First-principles data

Calculations on TaSTe (F-43m) (at the lattice parameters of ReSTe) with r2SCAN yield a computed band gap of 0.00 eV.

With PBEsol, we obtain for ZnAgMgGe (F-43m) a D_calc of 6.476 g/cm3, a mean NN distance of 2.823 Å, a lattice parameter a of 6.520 Å and an average nearest-neighbor distance at the 8-coordinate Ge site of 2.823 Å.

With PBEsol, we obtain for Ta2O5 (Cmmm) (+1.6% biaxial strain parallel to (001)) an elastic strain energy of 12.38 meV atom⁻¹ and a ⟨σ∥⟩ (tension positive) of 8.650 GPa.

In experiments on TiO2 (P42/mnm), the Young's modulus is 285.1 GPa (Hill average of measured elastic constants). In experiments on TiO2 (rutile, P42/mnm), the shear modulus is 115 GPa (isotropic average) and the Poisson's ratio is 0.278 (single crystal, 298 K, Hill average from single-crystal constants, ultrasonic pulse). Calculations on fluorite TiO2 (Fm-3m) with SevenNet-l3i5 (machine-learned potential) yield a Hill-averaged shear modulus GH of 64.26 GPa, a VRH-averaged elastic modulus E of 177.8 GPa, a C11 of 541.0 GPa, a C12 of 112.3 GPa, a C44 of 19.71 GPa and a polycrystalline Poisson's ratio ν (Hill average) of 0.384.

With PBEsol, we obtain for Fe5Ni (C2/m) a net spin moment of 2.18 μ_B/atom.

With PBE+rVV10L, we obtain for an isolated sheet of TaMoS2Te2 a DOS within ~0.2 eV of EF of 0.638 states/eV per atom.

With PBE, we obtain for NiPtCo2Si4 (Pm) (external pressure of 3 GPa) a computed band gap of 0.00 eV.

When unstrained ZnIn2Se4 (I-4) is measured, the volume is 26.60 Å³/atom (diffraction). With PET-MAD-S 1.6 (machine-learned potential), we obtain for ZnIn2Se4 (Aem2) (+1.2% biaxial strain in the (001) plane) a mean atomic volume of 27.7 A^3/atom.

Calculations on CdTe (P63/mmc) with PBE yield a DOS(EF) of 0.254 states/eV per atom and a Fermi velocity averaged over the Fermi surface of 3.947 10⁵ m/s.

With PBE+U, we obtain for Cr2Rb4O5 (Cm) an E_form of -1.75 eV per atom.

With r2SCAN, we obtain for In2Al2P3As (R3m) an E_form of -0.51 eV per atom.

With PBE, we obtain for Al3Cu5 (P2/m) (on the lattice of Ni3Cu5) a DOS within ~0.2 eV of EF of 0.212 states/eV per atom.

As measured, AlCuO2 (delafossite, R-3m) has a highest zone-centre phonon of 767 cm⁻¹ (powder, Raman spectroscopy). With SevenNet-0 (machine-learned potential), we obtain for AlCuO2 (P3m1) (remark: without LO-TO splitting) a highest phonon wavenumber at q = 0 (without LO–TO splitting) of 818 1/cm.

Calculations on Rb3CdNi2F9 (P4/mmm) with PBE+U yield an E_form of -2.65 eV per atom.

Calculations on cubic ZrSrO3 with TASK (remark: doubtful) yield a hole eff. mass (directional harmonic avg.) of 1.328 m0.

In experiments on Cd0.5Zn0.5S0.5Se0.5 (wurtzite, P63mc), the band gap is 2.45 eV (film, 300 K, optical transmission). Calculations on CdZnSSe (P3m1) (-2.25% biaxial strain in the (0001) plane) with GW (G0W0 from PBE) yield a computed band gap of 1.55 eV.

With vdW-DF-cx, we obtain for ZrZnO2Br2 (P4mm) (remark: doubtful: it includes the strain energy of another functional's geometry) an E_form of -2.26 eV per atom.

As measured, unstrained GaN (hexagonal, P63mc) has a hole mass of 0.8 m_e (300 K). With PBE, we obtain for GaN (+3% biaxial strain parallel to (0001)) a hole eff. mass (directional harmonic avg.) of 0.321 m0, an elastic strain energy of 24.27 meV atom⁻¹ and a ⟨σ∥⟩ (tension positive) of 10.55 GPa.

With GFN1-xTB (tight binding), we obtain for Ga2In3AsN6 (P3m1) (remark: without LO-TO splitting) a highest phonon wavenumber at q = 0 (without LO–TO splitting) of 540 1/cm.

With PBEsol, we obtain for MoF3 (R-3c) a computed band gap of 1.50 eV.

With rev-vdW-DF2, we obtain for HfO2 (Pca21) (+1.5% biaxial strain in the (001) plane) a conduction-band effective mass of 1.87 m0.

Calculations on Mn2SSe (P4mm) with PBE+D3(BJ) yield a D_calc of 5.383 g/cm3, a mean NN distance of 2.268 Å, a lattice parameter a of 3.530 Å, a c lattice constant of 5.470 Å and an average nearest-neighbor distance at the 8-coordinate Mn site of 2.398 Å.

With PBE, we obtain for Ga12MnW2 (Cm) a lattice parameter a of 5.252 Å, a cell parameter along the b axis of 17.93 Å, a c lattice constant of 5.242 Å and a lattice angle β of the conventional cell of 100.7 deg.

Calculations on Zr4SSe4Te3 (Pm) with rVV10 yield an E_form of -1.05 eV per atom.